First-principles data

Experiment gives Cd0.2Zn0.8Se (alloy, zincblende, F-43m) a band gap of 2.37 eV (film, 300 K, spectroscopic ellipsometry). Within SCAN, CdZn$_4$Se$_5$ in R3m, no. 160 is found to have a theoretical band gap of 1.35 eV. When GeS (Pnma) is measured, the band gap is 1.6 eV (nanostructure, 60 layers, absorption edge). Within DFT (LDA), an isolated sheet of α-germanium(II) sulfide (2-layer slab) is found to have a theoretical band gap of 1.03 eV. Experimentally, bulk ZnO (wurtzite, P63mc) has a band gap of 3.37 eV. Within HSE06@PBE, a (10$\bar{1}$0)-oriented surface of wurtzite zinc monoxide in P6$_3$mc, no. 186 (11.2 Å thick layer) is found to have a theoretical band gap of 2.56 eV. In the lab, bulk ZnSe0.5Te0.5 (alloy, F-43m) shows a band gap of 2.12 eV. A (11$\bar{2}$0)-oriented surface of Zn$_2$SeTe in P3m1, no. 156 (6.2 Å thick layer) was studied in DFT-PBEsol, where its theoretical band gap equals 2.12 eV.